According to r²SCAN+rVV10, Mn2ZrS6 in P-3m1, No. 164 has a mean atomic volume of 19.7 Å³ per atom.

According to HSE, SrCaTbBiO6 in P2_1, No. 4 (remark: 4f levels left out) has a calculated min. direct gap of 4.00 eV.

According to an optimally tuned hybrid (PBE-based), Bi2InNbO7 in Imma has a tuned percentage of short-range HF exchange of 19.3 % and a Wannier function spread (tuning orbital) of 1.92 Å².

At the r²SCAN level, DyGa3 in R-3m, No. 166 (remark: 4f moments left out) shows a magnetic moment per atom of 0.00 Bohr magnetons per atom.

At the r²SCAN level, SrLa3Ru in Cmmm, No. 65 shows an incompressibility of 28 GPa.

According to r²SCAN, Zr2CoNi in Amm2, No. 38 has an elastic shear modulus of 32 GPa and a tensile modulus of 88 GPa.

At the r²SCAN level, FeZr7O16 in P1 shows an incompressibility of 180 GPa.

According to HSE, CuHg2AlSe4 in I-4 has a formation enthalpy of -0.56 eV atom⁻¹.

At the r²SCAN level, Ti8NiCu3 in P4/mmm, No. 123 shows a formation enthalpy of -0.16 eV atom⁻¹.

At the r²SCAN+rVV10 level, Sc3SnB in Pm-3m, No. 221 shows a ρ of 4.41 g/cm3, an energy relative to the most stable decomposition products of -3 meV per atom, an E_coh per atom of 5.18 eV atom⁻¹ and a N(EF) of 0.24 per eV per atom.

At the r²SCAN level, ZrCd in P4/mmm (remark: the magnetic order is undecided) shows a magnetic moment per atom of 0.00 Bohr magnetons per atom.

At the r²SCAN level, B4C in Cm, No. 8 shows an electronic part of the relative permittivity at the r²SCAN level of 6.78.

At the HSE level, PbMgO3 in R-3 shows a calculated min. direct gap of 2.77 eV, a calculated energy gap including spin-orbit interaction of 2.55 eV, a ρ of 7.68 g/cm3 and an energy relative to the most stable decomposition products of 22 meV per atom.

At the r²SCAN level, the (201) surface of ZrNiSi in Pnma (no spin) shows a vacuum work function of 3.75 eV.

At the r²SCAN level, interstitial N in Fe5SiB2 in I4/mcm shows a binding energy of a single interstitial N atom of -2.45 eV, a change in cell volume induced by one extra nitrogen atom of 8.7 Å3 and a change in total cell magnetisation on addition of one nitrogen atom of -0.65 μB.

At the r²SCAN level, Hf2TaMn3 in P6_3/mmc, No. 194 shows a mean atomic volume of 16.7 Å³ per atom.

According to r²SCAN+rVV10, the (021) surface of PbSeO4 in P21/c has a surface formation energy of 0.46 J/m^2.

According to r²SCAN, a (211)-oriented Ag8Mg16InGa7Te32 surface in I-42m, No. 121 has a surface formation energy of 0.43 J/m^2.

According to r²SCAN, interstitial O in Mo5B3 in I4/mcm has a binding energy of a single interstitial O atom of 0.28 eV, a change in cell volume induced by one extra oxygen atom of 8.1 Å3 and a change in total cell magnetisation on addition of one oxygen atom of 0.00 μB.

At the r²SCAN level, Bi16TaNb15O64 in P1, No. 1 shows a formation enthalpy of -2.29 eV atom⁻¹.

According to r²SCAN+rVV10, Zn7P10 in Fdd2, No. 43 has a formation enthalpy of -0.24 eV atom⁻¹.

According to GGA-PBEsol, a (0001)-oriented KCu4Sb2 surface in R-3m, No. 166 has a vacuum work function of 1.41 eV.

According to GGA-PBEsol, CoNi3Si4 in Pm, No. 6 has a mean atomic volume of 11.7 Å³ per atom.

At the r²SCAN level, FeCo10B3 in Fm-3m, No. 225 shows an incompressibility of 224 GPa.

According to r²SCAN, spinel MnCr2S4 has a mean atomic volume of 18.4 Å³ per atom. In the lab, it shows a volume of 18.45 Å³/atom (diffraction).

According to r²SCAN+rVV10, Na2Ti3O7 in P2_1/m, No. 11 has a calculated band gap of 3.58 eV. Experiment gives it an optical gap of 3.7 eV (pristine, undoped, UV-vis diffuse reflectance).

According to r²SCAN, Ba2SrB18 in P4/mmm has a mean atomic volume of 10.9 Å³ per atom.

At the r²SCAN+rVV10 level, Cs2Pd2Hg in R-3m, No. 166 (remark: the magnetic order is undecided) shows a largest atomic magnetic moment of 0.01 μB, a magnetization of 0.02 T and an abs(P(EF)) of 8 %.

According to HSE, KAg2PS4 in I-42m, No. 121 has a calculated min. direct gap of 2.81 eV.

At the r²SCANh level, Zn16Ge8Si7CN32 in P1, No. 1 shows a magnetic moment per atom of 0.00 Bohr magnetons per atom.

At the optB86b-vdW level, a (10-11)-oriented SnGe2As3 surface in P-3m1, No. 164 shows a surface formation energy of 0.49 J/m^2.

At the HSE06 with spin-orbit coupling level, wurtzite InP in P63mc shows a minimum direct gap minus fundamental gap from HSE06 with spin-orbit coupling of 0.00 eV and a HSE06 band gap reduction due to spin-orbit coupling of 0.03 eV.